Simulation summary

With r2SCAN meta-GGA, we obtain for Ge3Si3Sn4 (Imm2, no. 44) a cell length a of 4.198 Å, a b-axis lattice constant of 4.218 Å, a c-axis lattice parameter of 29.94 Å, a ρ_calc of 4.867 g/cm³ and an average nearest-neighbor distance ⟨d_NN⟩ of 2.548 Å.
Calculations on AuGeP (P3m1, no. 156) with optB86b-vdW yield an E_form of 0.1 eV atom⁻¹.
Calculations on KLuO2 (P63/mmc) with r²SCAN+D3(BJ)-ATM yield a harmonic average of the effective mass of holes over crystal directions of 1.313 m_e.
With r²SCAN+D3(BJ), we obtain for Al3Hf2N4Y (Cm, no. 8) a ρ_calc of 7.574 g/cm³, an average nearest-neighbor distance ⟨d_NN⟩ of 2.116 Å, a cell length a of 15.49 Å, a b-axis lattice constant of 3.102 Å, a c-axis lattice parameter of 5.351 Å and a β (conventional cell) of 96.39 deg.
With DFT (PBEsol), we obtain for CaScSe2 (R-3m, no. 166) a frequency of the lowest Γ-point optical mode (negative values denote imaginary frequencies) of 149.5 cm-1, a 300 K lattice-scattering resistivity in the basal plane of 25.71 uOhm cm, a phonon-limited resistivity along the c axis at 300 K of 35.02 uOhm cm, a λ_ep of 0.321 and a 300 K electron mean free path of 6.137 nm.
Calculations on AuNi3Sn2 (P-3m1, no. 164) with MS0 yield an E_form of -0.1 eV atom⁻¹.
With HSE06 hybrid DFT, we obtain for TiIrP (F-43m) (at 2 GPa) (remark: without LO-TO splitting) a highest optical phonon frequency at Γ of 308 cm-1.
With DFT (PBEsol), we obtain for Ag2CaS2 (P-3m1, no. 164) an atomic volume of 20 Å^3/atom.
Calculations on F4Ge (I-43m, no. 217) (3 GPa) with r²SCAN+D3(BJ) yield a frequency of the lowest Γ-point optical mode (negative values denote imaginary frequencies) of 167.0 cm-1.
With r2SCAN meta-GGA, we obtain for NbRu3TaW (Pm, no. 6) a cell length a of 4.535 Å, a b-axis lattice constant of 3.031 Å, a c-axis lattice parameter of 6.933 Å, a ρ_calc of 13.63 g/cm³, an average nearest-neighbor distance ⟨d_NN⟩ of 2.610 Å and a β (conventional cell) of 103.4 deg.
Calculations on MgGa2SnO6 (R3) with DFT (PBEsol) yield a Debye characteristic temperature from elastic data of 567.2 K.
Calculations on IrRh (R-3m, no. 166) with HSE06 hybrid DFT (remark: doubtful: it includes the strain energy of another functional's geometry) yield an E_form of 0.0 eV atom⁻¹.
With DFT (PBEsol), we obtain for BiNbO6Pb2 (P4/mmm, no. 123) (remark: without LO-TO splitting) a highest optical phonon frequency at Γ of 703 cm-1.
With r2SCAN meta-GGA, we obtain for rhombohedral Ba2BiO6Ta (biaxial ε_∥ = -2%, (10-10) plane) a frequency of the lowest Γ-point optical mode (negative values denote imaginary frequencies) of 72.65 cm-1, a direction-averaged optical dielectric constant of 5.176 and a long-wavelength index of refraction (isotropic average) of 2.275.
Calculations on LaRu2Ge2 (I4/mmm) with r2SCAN meta-GGA yield a DOS within ~0.2 eV of E_F of 0.409 states/eV per atom, a direction-averaged ω_p of 4.003 eV, an intraband plasma frequency ω_p (E ∥ ab) of 3.185 eV, a c-axis Drude plasma frequency of 5.272 eV, a product of resistivity and electron mean free path, averaged over directions of 17.61 10⁻¹⁶ Ω m² and a resistivity–mean free path product in the basal plane of 26.72 10⁻¹⁶ Ω m².
With BLYP, we obtain for ferroelectric LiNbO3 (R3c) (remark: doubtful: it includes the strain energy of another functional's geometry) an E_form of -2.6 eV atom⁻¹. Experimentally, LiNbO3 (R3c) has a formation enthalpy of -1365.2 kJ/mol (hexagonal, 298 K).
With DFT (PBEsol), we obtain for Br2CdO2PbSr (Cm, no. 8) (remark: doubtful) a harmonic average of the effective mass of holes over crystal directions of 1.740 m_e.
With DFT (PBEsol), we obtain for SSiZr3 (Cmcm, no. 63) a DOS within ~0.2 eV of E_F of 0.537 states/eV per atom, a G_VRH of 62.93 GPa, an E_VRH of 164.2 GPa, a Poisson's ratio (Hill) of 0.305, a polycrystalline P-wave velocity of 6.168 km s⁻¹ and a speed of sound (shear waves, polycrystal) of 3.267 km s⁻¹.
With rMS-RPBEl, we obtain for C3NTi3V (R3m, no. 160) a theoretical energy band gap of 0.0 eV.
With r2SCAN meta-GGA, we obtain for Cd2MgSe3 (Cmc2_1, no. 36) ((001) biaxial strain, ε_∥ = +2%, ε_⊥ = 0) a theoretical direct band gap of 1.684 eV.
With MACE-MPA-0 (machine-learned potential), we obtain for CoMoTiV (F-43m, no. 216) a polycrystalline P-wave velocity of 6.166 km s⁻¹, a speed of sound (shear waves, polycrystal) of 3.086 km s⁻¹ and a Debye characteristic temperature from elastic data of 430.3 K.
With WC, we obtain for Ag4O3 (I41/amd) (on the lattice of Cu4O3) a DOS within ~0.4 eV of E_F of 0.394 states/eV per atom.
Calculations on CN3Nb3Ti (Pm-3m, no. 221) with rMS-RPBEl yield an atomic volume of 11 Å^3/atom.
Calculations on Cs2FeO6Sr (Fm-3m, no. 225) with DFT (PBEsol) (remark: not the ground state; doubtful) yield an atomic volume of 16 Å^3/atom.
Calculations on F4HLi5 (R-3m, no. 166) (biaxial ε_∥ = +1%, (0001) plane) with r²SCAN+rVV10 yield an atomic volume of 8 Å^3/atom.
Calculations on CuRhTi (I4mm, no. 107) with DFT (PBEsol) (remark: doubtful: the cell is unstable against strain in DFT) yield an elastic constant C11 of 203.2 GPa, an elastic constant C12 of 220.2 GPa, an elastic constant C13 of 144.3 GPa, an elastic constant C33 of 289.7 GPa and an elastic constant C44 of 85.76 GPa.
With HSE06 hybrid DFT, we obtain for Al2AsIn2N2P (Cm, no. 8) a theoretical energy band gap of 0.0 eV.
With DFT-LDA, we obtain for YCu4Ag (F-43m) an E_form of -0.3 eV atom⁻¹.
With r2SCAN meta-GGA, we obtain for wurtzite CdSe (P6_3mc, no. 186) a highest zone-center phonon frequency of the computed cell of 190.9 cm-1.
With OFR2, we obtain for GaNiTa (P-6m2, no. 187) an E_form of -0.3 eV atom⁻¹.
Calculations on Cu2ZnSnS4 (I-4) with optB86b-vdW yield an atomic volume of 20 Å^3/atom. Measurements on it find a volume of 20.02 Å³/atom (293 K, diffraction).
Calculations on CdTe5Zn4 (P3m1, no. 156) (biaxial ε_∥ = +1%, (0001) plane) with r2SCAN meta-GGA yield an out-of-plane strain normal to (0001) of -0.539 %.